Calculated properties

Crystal, Space group, Case, Functional, Remark, Ionisation energy [eV], measured
orthorhombic Na2UO2(BO3), "Cmcm, #63", "(001) face, terminated by half a layer of Na, with O beneath, from the bulk band edges", r²SCAN+U, -, 3.84, -
orthorhombic SrGa2B2O7(110), "Cmcm, #63", "O-terminated, with GaO2 beneath, from the bulk band edges", HSE06, -, 7.86, -
tetragonal BiIn2S4(110), "P4/nnc, #126", "terminated by half a layer of Bi, with S beneath, from the bulk band edges", r²SCAN+rVV10, -, 5.54, -
triclinic FeVMoO7(101), "P-1, #2", "terminated by O (out of FeO2), with Mo, 2 O, O, FeO (out of FeO2) and 2 O beneath, from the bulk band edges", r²SCAN+U, -, 8.80, -
triclinic ZnInAlTe3Se(001), "P1, #1", "terminated by half a layer of In, with 2 Te beneath, from the bulk band edges", HSE06, -, 5.30, -
monoclinic KVP2S7(001), "C2, #5", "terminated by half a layer of K, with S beneath, from the bulk band edges", r2SCAN, -, 4.74, -
CuZn2GaS4, I-42m, "(101) surface, ending in half a plane of Cu over S, from the bulk band edges", HSE06, -, 6.17, -
Zn4Te3Se, P-43m, "(110) surface, ending in Zn2TeSe over Zn2Te2, from the bulk band edges", r²SCAN+rVV10, -, 5.44, -
smirnite (Bi2O2(TeO3)), -, "(120) face, Te-terminated, with BiO beneath, from the bulk band edges", r²SCAN+rVV10, -, 5.26, -
tetragonal Sr4As2O(103), "I4/mmm, #139", "terminated by half a layer of Sr, with As beneath, from the bulk band edges", r²SCAN+rVV10, -, 2.05, -
K2Nd(NO3)5·2H2O, Fdd2, "(010) surface, ending in H (out of KOH) over H, O, KO (out of KOH), N, 2 O, O, O, O, O, N, NdNO, N, O, O, O, O, 2 O, N, KOH, H, O, O, H, KOH and N, from the bulk band edges", HSE06, 4f levels left out, 7.13, -
MoN2, P63/mmc, "(10-10) surface, ending in Mo over 4 N, from the bulk band edges", HSE06, -, 4.49, -
rhombohedral RbTmS2(10-11), "R-3m, #166", "terminated by half a layer of Rb, with S beneath, from the bulk band edges", HSE06, 4f levels left out, 4.77, -
triclinic CuSnF6(010), "P-1, #2", "F-terminated, with 2 F beneath, from the bulk band edges", HSE06, -, 10.49, -
tetragonal SrSnO3, I4/mcm, "(001) surface, ending in SrO over SnO2, from the bulk band edges", HSE06, -, 5.17, "SrSnO3 (Pnma): ionisation energy 7.923 eV (film, 11 nm, in situ UPS)"
Ca2YW2O8(AsO4), I41/a, "(103) surface, ending in Ca2YO2 over O, from the bulk band edges", r2SCAN, -, 6.37, -
Ba4HfO6, R-3c, "(01-12) surface, ending in O over 2 Ba, O, O, Ba and O, from the bulk band edges", HSE06, -, 3.44, -
cubic ordered Ga0.25Al0.75As(210), "P-43m, #215", "terminated by Ga (out of GaAl), with half a layer of As, half a layer of Al and 2 As beneath, from the bulk band edges", HSE06, -, 5.33, -
orthorhombic Sr3As4(010), "Fdd2, #43", "SrAs-terminated, with SrAs2 beneath, from the bulk band edges", r²SCAN+rVV10, -, 3.62, -
orthorhombic Ag2GeSe2S(100), "Cmc21, #36", "Se-terminated, with Ag beneath, from the bulk band edges", HSE06, -, 5.80, -
cubic Sc2O3, Ia-3, "(110) surface, ending in Sc over 3 O, from the bulk band edges", HSE06, -, 6.44, -
cubic ZnCoCr4O8(100), "F-43m, #216", "terminated by half a layer of Zn, with 2 O beneath, from the bulk band edges", r²SCAN+U, -, 5.17, -
monoclinic Ba2FeO4(001), "P21/c, #14", "Ba-terminated, with O beneath, from the bulk band edges", HSE06, -, 4.42, -
monoclinic ordered CuAlTe1.5S0.5(110), "C2, #5", "Cu-terminated, with Te beneath, from the bulk band edges", HSE06, -, 5.42, -